Simulation summary

crystal, space group, experimental value, theory, remark, theoretical band gap [eV]
TlSb, "P2₁/c, No. 14", -, r2SCAN+rVV10, -, 0.0
Ba3BeS4, I-43m, -, DFT-HSE06, -, 3.2
N₄H₉I₃, "R3m, No. 160", -, r2SCAN+D4, -, 1.9
LiCuCl₂, "C2/m, No. 12", -, DFT-HSE06, -, 4.6
Ba₂ZnO₂Te, "P4/mmm, No. 123", -, r2SCAN+rVV10, -, 0.4
Tl₂HfO₂F₂, "I4/mmm, No. 139", -, DFT-HSE06, -, 4.1
KCN, R3m, -, DFT-r2SCAN, -, 5.5
Sr₂PtGeO₆, "I4/m, No. 87", -, DFT-r2SCAN, -, 0.6
B2 BaS, -, BaS (Fm-3m): band gap = 3.88 eV, DFT-HSE06, -, 2.4
CsScS₂, "P6₃/mmc, No. 194", -, r2SCAN+rVV10, -, 2.0
Na₃AgBi₂O₆, "C2, No. 5", -, DD-r2SCANH with spin-orbit coupling, -, 2.8
Al2S3, Cc, Al2S3 (P61): band gap = 4.1 eV, DFT-r2SCAN, -, 3.4
Ca(OH)₂·H₂O, "Cm, No. 8", -, r2SCAN+rVV10, -, 5.2
Cs₂KMnF₆, "I4/mmm, No. 139", -, DFT-PBE, -, 0.8
RbNaO2, Pmmn, -, DFT-HSE06, -, 4.1
Th₃O₄S₂, "Pnma, No. 62", -, DFT-HSE06, -, 3.1
FeAsO₄, "I4₁md, No. 109", -, DFT-HSE06, -, 2.1
Cs₄Hg₂Pb₉, "I4mm, No. 107", -, DFT-HSE06, -, 0.8
SiONH, "Cc, No. 9", -, DFT-HSE06, -, 6.5
TaNiB, "Pnma, No. 62", -, DFT-HSE06, -, 0.0
LuMgPtIn, "F-43m, No. 216", -, DFT-HSE06, -, 0.0
K₂YBiSe₄, "P2/m, No. 10", -, DFT-HSE06, -, 2.5
ScMgIn, "F-43m, No. 216", -, DFT-HSE06, -, 0.3
PbC₂O₄, "P4₂/mnm, No. 136", -, r2SCAN+rVV10, -, 2.6
Ba2MgB6O12, R-3, "optical gap = 6.97 eV (single crystal, UV transmission cut-off)", evGW0, -, 8.9
Mg2CrH8, I-42m, -, DFT-r2SCAN, -, 2.0
Tl₂PrAg₃Te₄, "Pnma, No. 62", -, DFT-HSE06, 4f levels left out, 1.5
Fe3VO6, Pna21, -, DFT-HSE06, -, 1.9
PaB₁₂, "Fm-3m, No. 225", -, DFT-PBEsol, -, 0.0
Sc₂Zr₂O₇, "Cm, No. 8", -, DFT-HSE06, -, 5.3
Cs₂CdCrCl₆, "P4/mmm, No. 123", -, r2SCAN+rVV10, -, 0.0
K3Bi2O2F5, Cmc21, -, DFT-r2SCAN, -, 3.2